Simulation summary

Calculations on Ga3PAs2(100) surface [C2] (11.8 Å slab) with DFT (r2SCAN) yield a conduction band minimum below the vacuum level of 4.04 eV.
Calculations on Cu2GeSeTe2 [Imm2] with hybrid DFT (HSE06) yield a calculated VBM–CBM gap of 0.00 eV.
With hybrid DFT (HSE06), we obtain for the neutral nitrogen vacancy (site 2 of 5) in Nb5WCN5 [Cm] (cell size N_atoms = 36) an average DOS within approximately ±0.4 eV of the Fermi level of 0.147 states/eV per atom.
With DFT (r2SCAN), we obtain for a (100) film of Ca2CuFeO3S (about 8 Å thick) (remark: doubtful: the cell isn't fully relaxed) a net spin moment of 0.61 μB per atom.
Calculations on K2HOBr(010) surface [P21/m] (8.4 Å slab) with HISS yield a calculated VBM–CBM gap of 5.56 eV.
Calculations on Hf2ZrSnS8 [Pm] with r2SCAN+D3(BJ) yield an average interlayer distance d of 5.894 Å.
With rVV10, we obtain for ordered GeS0.25Se0.75 [P21/m] a hole eff. mass (directional harmonic avg.) of 0.505 m0, a VRH shear modulus G of 15.31 GPa, an E_VRH of 38.96 GPa and a ν (Hill average) of 0.272.
With DFT-PBEsol, we obtain for ordered Mg0.5Hg0.5S [Cm] a lattice parameter a of 7.097 Å, a lattice parameter b of 3.776 Å, a unit cell dimension c of 7.041 Å, a ρ of 5.547 g cm⁻³, a ⟨dNN⟩ of 2.415 Å and a β angle of the conventional unit cell of 113.5 deg.
With DFT-PBEsol, we obtain for a neutral copper interstitial defect in Sc2FeS4 [I41/amd] (cell size N_atoms = 28) an average DOS within approximately ±0.4 eV of the Fermi level of 0.376 states/eV per atom, a spin polarisation of the electronic states near the Fermi level of -93.57 %, a cell spin magnetic moment of 15 μB and a maximum site-projected spin moment of 3.163 μB.
Calculations on Co7Pd4Ni3 [P3m1] with hybrid DFT (HSE06) yield an enthalpy of formation of -0.13 eV/atom.
With DFT (r2SCAN), we obtain for MgCo [Fd-3m] an average DOS within approximately ±0.4 eV of the Fermi level of 0.809 states/eV per atom, a spin polarisation of the electronic states near the Fermi level of -56.79 % and a maximum site-projected spin moment of 1.979 μB.
Calculations on potassium hexabromotellurate [P21/c] with hybrid DFT (HSE06) yield a lattice parameter a of 7.599 Å, a lattice parameter b of 8.135 Å and a unit cell dimension c of 13.02 Å. As measured, it has a = 7.52, b = 7.57, c = 13.04 Å (powder X-ray diffraction, on the paper's own axes).
With r2SCAN+rVV10, we obtain for nitrogen incorporated on the oxygen sublattice (4-fold site) in RbFeS2O8 [P-3] (substitution level 1/24) (remark: not the ground state) a substitutional energy of 5.45 eV.
Calculations on CaCoF4 [I41/a] with CHGNet 0.3.0 (machine-learned potential) yield a volume per atom of 13.3 A^3/atom.
Calculations on germanium incorporated on the silicon sublattice in LaZnSi [P63/mmc] (substitution level 1/12) with DFT-PBEsol yield an average DOS within approximately ±0.4 eV of the Fermi level of 0.638 states/eV per atom.
Calculations on Ag2Cu3 [R-3m] with DFT-PBEsol yield a bulk modulus K of 141 GPa.
With hybrid DFT (HSE06), we obtain for Ir substituting for Pt (6-fold site) in Y6Pt13Ga4 [Im-3m] (1 in 26) an average DOS within approximately ±0.4 eV of the Fermi level of 0.252 states/eV per atom.
With optB88-vdW, we obtain for PtNi3(100) surface [I4/mmm] (9.0 Å slab) a workfunction of 5.06 eV.
With DFT (r2SCAN), we obtain for CaMg2CdTe3Se [Immm] an enthalpy of formation of -1.12 eV/atom.
With r2SCAN+SOC, we obtain for Ba2IrAl [R3m] an average DOS within approximately ±0.4 eV of the Fermi level of 0.885 states/eV per atom.
Calculations on Nb substituting for Pt (site 1 of 2) in VPt3S8 [P-3m1] (1 in 9) with vdW-DF-cx (remark: doubtful: the run may have ended in a false, metastable or unconverged electronic or spin state) yield a spin polarisation of the electronic states near the Fermi level of 38.37 % and a cell spin magnetic moment of 3.25 μB.
Calculations on antimony on a lattice site in bcc tungsten (substitution level 1/32) with r2SCAN+rVV10 (remark: doubtful) yield a substitutional energy of 1.82 eV.
With r2SCAN+rVV10, we obtain for MnBiSe2Br [Pnma] (remark: not the ground state) a net spin moment of 1.00 μB per atom.
Calculations on Sr2CuAgZn [Cm] with hybrid DFT (HSE06) yield a volume per atom of 27.0 A^3/atom.